First-principles data

Within SevenNet-l3i5 (machine-learned potential), RuCoAl2 (P4/mmm) (-0.8% biaxial strain in the (001) plane) is found to have a volume of 12.6 Å³/atom. Within LDA, ReSSe (P-6m2, No. 187) is found to have a density of states within about 0.4 eV of the Fermi level of 0.702 states/eV per atom. Within revPBE, cubic BaZrO3 (Pm-3m) is found to have a Poisson's ratio (Hill average) of 0.235, a longitudinal speed of sound in a polycrystal of 6.601 km/s, a transverse speed of sound in a polycrystal of 3.883 km/s and an elastic Debye temperature of 514.8 K. Experimentally, BaZrO3 (Pm-3m) has a Poisson's ratio of 0.31 and a Debye temperature of 544 K (from elastic constants, ultrasonic pulse echo). BiNbO6Pb2 (P4/mmm, No. 123) was studied in WC, where its volume equals 15.3 Å³/atom. Within r²SCAN, C2Hf3N6Nb5 (Amm2, No. 38) (+1% biaxial strain in the (001) plane) is found to have a longest distance from N to its first shell of neighbours of 2.358 Å and a strain normal to the (001) plane of -0.759 %. Within PBE, ordered Hf0.75Ti0.25N (I4/mmm, No. 139) (+2.4% biaxial strain in the (001) plane) is found to have a computed band gap of 0.00 eV. WMoO6 (Cmm2) (+3% uniaxial strain along [001]) was studied in PBE, where its computed band gap equals 0.89 eV. Within vdW-DF-cx, TaRuO4 (P21/c) (remark: doubtful) is found to have a density of states within about 0.4 eV of the Fermi level of 0.530 states/eV per atom and a spin polarisation near the Fermi level of -45.23 %. L10 MnNi (P4/mmm) (at 6 GPa) was studied in r²SCAN (remark: doubtful: the run may have ended in a false, metastable or unconverged electronic or spin state), where its density of states within about 0.4 eV of the Fermi level equals 0.583 states/eV per atom and its largest spin moment on one atom equals 3.628 μB. In2Ga2N3Sb (P3m1) was studied in GFN1-xTB (tight binding) (remark: without LO-TO splitting), where its top optical phonon equals 464 cm-1. Within r²SCAN, Cd2Se3Zn (Imm2, No. 44) (on the lattice of Cd2ZnS3) is found to have a mean electron mass of 0.12 m_e. Within PBEsol, BaO9Sn3Sr2 (P-3m1, No. 164) is found to have an energy of formation of -2.32 eV/atom. MgSeO4 (Cmcm) (-1.5% biaxial strain in the (001) plane) was studied in PBEsol+D3(BJ), where its volume equals 11.7 Å³/atom. Al2Mg3O8Sn (Cm, No. 8) was studied in PBEsol, where its computed smallest direct gap equals 2.915 eV. cristobalite-like boron phosphate (+0.8% biaxial strain in the (001) plane) was studied in PBEsol, where its energy relative to the unstrained cell equals 0.107 meV/atom and its mean in-plane stress, positive in tension equals 0.659 GPa. AlGa2InSb4 (P-4m2, No. 115) (-1.5% biaxial strain in the (100) plane) was studied in PBE+D3(BJ), where its computed band gap equals 0.00 eV.